Task: estimate the LDA result for gray As (space group R-3m) (uniaxial strain ∥ [11-20]: +1.5%).
Answer: cell volume per atom 20.5 Å3/atom
Measurements on unstrained As (R-3m) find a volume of 21.52 Å³/atom (299 K, diffraction).

Task: estimate the r2SCAN+rVV10 result for MoWNbSe6 (space group Cm).
Answer: formation energy per atom -0.78 eV per atom

Q: What does PBEsol give for MgLa2Cu3Al4 (space group P-4m2)?
A: The cell volume per atom is 19.4 Å3/atom.

Task: estimate the MACE-MPA-0 (machine-learned potential) result for CuIn2SbSe2 (space group I-4m2).
Answer: cell volume per atom 28.9 Å3/atom

Task: estimate the PBEsol+SOC result for Al2CrNb3Ge2 (space group P3m1) (remark: not the ground state).
Answer: total magnetic moment per atom 0.17 μ_B/atom

Task: estimate the r2SCAN result for Pd3V (space group P63/mmc).
Answer: total magnetic moment per atom 0.32 μ_B/atom

Task: estimate the r2SCAN result for Nb5Si3 (space group I4/mcm) (at 8 GPa).
Answer: relative volume change -3.570 %

Task: estimate the r2SCAN result for Ag3Pt (space group Pm-3m) (strained +3.6% in shear between [001] and [110]).
Answer: mean distance to the closest neighbouring atom 2.831 angstrom, shortest Pt nearest-neighbour distance 2.831 angstrom and maximum first-shell Pt–neighbour separation r_max 2.904 angstrom

Q: What does r2SCAN give for GaAlPt10As2 (space group I4/mmm)?
A: The calculated E_gap is 0.00 eV.

Q: What does LAK give for Mg4MnSTe4 (space group I-4)?
A: The total magnetic moment per atom is 0.50 μ_B/atom.

Task: estimate the r2SCAN result for PbTe (space group P63/mmc).
Answer: hole conductivity effective mass (directional harmonic mean) 0.222 mₑ
When PbTe (halite, Fm-3m) is measured, the hole mass is 0.2 m_e (300 K).

Task: estimate the PET-MAD-S 1.6+D3(BJ) (machine-learned potential) result for BAl6P2As5 (space group Imm2) (under biaxial strain of +1% in the (001) plane, other dimensions fixed).
Answer: strain energy 2.243 meV per atom and average in-plane stress (σxx + σyy)/2 (tensile > 0) 1.707 GPa